PET-OMAD-S (machine-learned potential) run on Pt2Si (I4/mmm) (remark: doubtful) finished: mean atomic volume = 15.2 Å³ per atom; vs experimental value: volume = 15.49 Å³/atom (diffraction)
PBE+D3(BJ) run on Hf2ZrSe6 (C2/m) finished: mean atomic volume = 24.3 Å³ per atom